Computed values

half-Heusler yttrium platinum antimonide / PBEsol / cell length a 6.530 angstrom / ρ_calc 9.678 g cm⁻³ / average nearest-neighbor distance 2.828 angstrom; vs measured: a = 6.532 Å (powder)
GeSi2O6 in C2, -1.5% biaxial strain in the (001) plane / vdW-DF2 / CBM effective mass 0.55 mₑ
C1 N4 Zr5 in R-3m, #166, +0.8% isotropic strain within the (10-10) plane / PBEsol / strain perpendicular to the (10-10) plane -0.599 %
Al4 As1 Sb3 in R3m, #160, +3% isotropic strain within the (0001) plane / PBE+SOC / theoretical bandgap 0.17 eV
γ-lithium metaaluminate, -1.6% isotropic strain within the (001) plane / PBE / V/N 10.7 Å^3/atom; vs measured: unstrained LiAlO2 (P41212): volume 10.52 Å³/atom (diffraction)
Ag1 K5 Se3 in P-62m, #189, +0.75% isotropic strain within the (0001) plane / PBEsol / strain perpendicular to the (0001) plane -0.015 %
Br2 Cl1 Cs1 Pb1 in P4/mmm, #123, -1% isotropic strain within the (110) plane / LDA / strain perpendicular to the (110) plane 1.047 %
Ru1 Sn2 in I4/mcm, #140, under an applied pressure of 15 GPa / PBEsol / V/N 17.6 Å^3/atom; vs measured: Ru1 Sn2 (I4/mcm) at ambient pressure: volume 19.37 Å³/atom (diffraction)